Calculated properties

[PBE+D3] ordered Mg0.5Hg0.5S in P-4m2, ε_biax = +2% in the (001) plane, all other strains zero: average electron effective mass = 0.15 m₀
[PET-OMAD-S (machine-learned potential)] ScBaGeH in P-6m2: G_VRH = 28.29 GPa, E_Hill = 70.56 GPa, isotropic Poisson ratio (VRH) = 0.247, longitudinal wave velocity of the polycrystalline aggregate = 4.186 km/s, aggregate shear-wave velocity VS = 2.426 km/s, θD from elastic constants = 285.6 K
[GGA-PBEsol] ordered Ge0.25Si0.75 in P-4m2: unit-cell parameter a = 3.880 Å, lattice parameter c = 5.485 Å, crystal density = 3.155 g/cm3, average nearest-neighbor distance = 2.368 Å
[GGA-PBE] KH in Fm-3m: average electron effective mass = 0.52 m₀
[PET-MAD-S 1.6 (machine-learned potential)] NbSiC2 in P3m1: elastic modulus C44 = 73.43 GPa, isotropic Poisson ratio (VRH) = 0.280, longitudinal wave velocity of the polycrystalline aggregate = 8.256 km/s, aggregate shear-wave velocity VS = 4.565 km/s, θD from elastic constants = 656.5 K
[PET-MAD-S 1.6 (machine-learned potential)] MgGeO3 in R-3c: elastic modulus C44 = 56.85 GPa, isotropic Poisson ratio (VRH) = 0.248, longitudinal wave velocity of the polycrystalline aggregate = 6.697 km/s, aggregate shear-wave velocity VS = 3.874 km/s, θD from elastic constants = 577.9 K [observed: MgGeO3 (ilmenite structure, R-3): longitudinal speed of sound = 7.97 km/s (polycrystal), transverse speed of sound = 4.21 km/s (polycrystal)]
[GGA-PBEsol] CrTiC2 in R-3m: bulk modulus K = 309 GPa
[GGA-PBEsol] rutile GeO2 in P42/mnm: average volume per atom = 9.4 A^3/atom [observed: volume = 9.20 Å³/atom (diffraction)]
[r²SCAN] BaLi3 in Fm-3m (remark: doubtful: it includes the strain energy of another functional's geometry): mixing energy relative to Ba and Li in the Im-3m structure = 102.0 meV atom⁻¹
[PW91] ordered Mg0.5Zn0.5O in P-4m2, ε_biax = +0.8% in the (100) plane: hole effective mass mh* harmonically averaged over directions = 0.774 m₀, E_strained − E_unstrained = 1.041 meV atom⁻¹, avg. in-plane stress (+ = tension) = 1.616 GPa
[LDA] Sr3CaF8 in Pm-3m: average volume per atom = 14.5 A^3/atom
[HSE06@PBE] ZnAl2O4 spinel in Fd-3m, at 3 GPa: calculated energy gap = 6.08 eV
[optB88-vdW] V2W in Fd-3m, keeping the TaV2 lattice: average DOS within approximately ±0.2 eV of the Fermi level = 0.585 states/eV per atom
[GGA-PBEsol] CuAu-ordered Ga0.5Al0.5As in P-4m2, uniaxially strained by -2.4% along [001]: average volume per atom = 22.6 A^3/atom
[LDA] B1 CaS: average volume per atom = 21.9 A^3/atom [observed: volume = 23.03 Å³/atom (diffraction)]
[GGA-PBEsol] TiCoCuAl in P4mm: unit-cell parameter a = 2.803 Å, lattice parameter c = 6.441 Å, crystal density = 6.477 g/cm3, average nearest-neighbor distance = 2.494 Å